Simulation summary

HgRbRh₂Sn₅ (space group I4/mcm, no. 140), (001) face | r²SCAN | WF: 2.9 eV
Ca₃Cl₂Nb₄O₁₂ (space group C2/c, no. 15) | HSE | calculated direct gap Eg^dir: 4.92 eV | calculated Eg (with SOC): 4.84 eV
Cs₁₈O₁₇Ti₄ (space group P-1, no. 2) | r²SCAN | average volume per atom: 26 A^3/atom
Cu₂MgSiTe₄ (space group Pmn2₁, no. 31) | r2SCAN+rVV10 | average volume per atom: 27 A^3/atom
Sr2GeSiAs4 (space group C2/c) | HSE | calculated band-gap energy: 1.1 eV
Cs₂Sb₃Sn₂V₃ (space group R-3m, no. 166) | a learned potential, on slabs that it relaxed and DFT didn't | ⟨γ⟩_Wulff (MLIP-relaxed slabs, not DFT-relaxed): 0.31 J m⁻² | area fraction of the dominant facet family in the Wulff shape (MLIP-relaxed slabs, no DFT relaxation): 70 % | Wulff shape flatness (MLIP-relaxed slabs, no DFT relaxation): 4.43 | elongation of the Wulff polyhedron based on surface slabs relaxed by a machine-learned force field instead of DFT: 1 | sphericity Ψ of the Wulff construction from slabs optimized with a machine-learned interatomic potential and not with DFT: 0.64
Ta2NbSb5O16 (space group P-1) | r²SCAN | formation energy: -2.2 eV/atom
Sr-122 (SrFe₂As₂) (space group I4/mmm, no. 139), (103) face | r²SCAN | γ_surf: 0.7 J m⁻²
LiMgMnIn12Ga2As16 (space group Fmm2) | r2SCAN+rVV10 | elastic shear modulus: 27 GPa | elastic modulus (E): 70 GPa
ScTiNiSi2 (space group C2/m), (31-1) surface, no spin | r²SCAN | WF: 4.1 eV
Ag₂Al₂Be₃Te₈Zn (space group P-4, no. 81) | r2SCAN+rVV10 | mass density: 5.34 g/cm3 | energy relative to competing phases: 34 meV per atom | cohesive energy Ec: 3.36 eV/atom
Hg₂MgTe₃ (space group Cc, no. 9) | r2SCAN+rVV10 | average volume per atom: 34 A^3/atom
NiIr2O6 (space group P321) | r²SCAN | average volume per atom: 10 A^3/atom
Ga₂SrTe₄ (space group I422, no. 97) | DD-r2SCANH with spin-orbit coupling | calculated band-gap energy: 0.9 eV [measured: Ga2SrTe4 (I4/mcm): band gap = 0.93 eV (powder, 295 K, diffuse reflectance)]
Bi₃Sc₃Zr₂ (space group P6₃/mcm, no. 193), (0001) face | r²SCAN (remark: on (0001), C next to Zr, H to Sc and Zr) | r²SCAN co-adsorption energy of adjacent CH₄ fragments: -1.01 eV
B₂O₄Ra (space group R3c, no. 161) | r2SCAN+rVV10 | calculated band-gap energy: 5.0 eV
Ga₉K₇S₁₆ (space group P1, no. 1) | r2SCAN+rVV10 | average volume per atom: 24 A^3/atom
Ca₂CrO₆Ti (space group P2₁/c, no. 14) | r2SCAN+U | bulk modulus B0: 193 GPa
2H-molybdenum diselenide | r²SCAN | elastic shear modulus: 25 GPa | elastic modulus (E): 61 GPa
GaLuO₃ (space group R-3, no. 148) | r²SCAN | mass density: 8.44 g/cm3 | energy relative to competing phases: 121 meV per atom | cohesive energy Ec: 6.02 eV/atom [measured: GaLuO3 (phase not stated): density = 8.8 g/cm³]
AsNb₃S₆ (space group P6₃/mcm, no. 193) | r²SCAN | mass density: 4.78 g/cm3 | energy relative to competing phases: 52 meV per atom | cohesive energy Ec: 5.03 eV/atom
AlBiO₄ (space group Cmmm, no. 65) | r2SCAN+rVV10 | mass density: 7.49 g/cm3 | energy relative to competing phases: 89 meV per atom | cohesive energy Ec: 4.86 eV/atom
Li3CuGa4S8 (space group P-4), (110) surface | r²SCAN | γ_surf: 0.6 J m⁻²
In₄IrSr (space group Pmma, no. 51), (211) face | r²SCAN | WF: 3.9 eV
Ge3MoTe3O2F16 (space group P1) | r2SCAN+rVV10 | mass density: 4.44 g/cm3 | energy relative to competing phases: 3 meV per atom | cohesive energy Ec: 4.09 eV/atom
FeGaO3 (space group P21/m) | r2SCAN+U | bulk modulus B0: 171 GPa [measured: FeGaO3 (R3c): bulk modulus = 223 GPa (powder, synchrotron X-ray diffraction in a diamond anvil cell)]
Cs₃O₄Ta (space group Pmmn, no. 59) | HSE | calculated direct gap Eg^dir: 5.21 eV | calculated Eg (with SOC): 5.21 eV
AgLa₃S₇Sn (space group P6₃, no. 173), (10-10) face, same orientation, cut at a different position | r²SCAN | γ_surf: 0.7 J m⁻²
BNaO₅Te (space group Pna2₁, no. 33) | r²SCAN | magnetic moment per atom: 0.0 μ_B/atom
AlN₆Pa₂Ta (space group P2₁/c, no. 14), (110) face | r²SCAN | γ_surf: 1.6 J m⁻²
USc6C6 (space group R-3) | r²SCAN | mass density: 5.35 g/cm3 | energy relative to competing phases: 191 meV per atom | cohesive energy Ec: 6.21 eV/atom
Cd₂P₂Se₂Sr₃ (space group R-3m, no. 166) | r²SCAN | formation energy: -1.5 eV/atom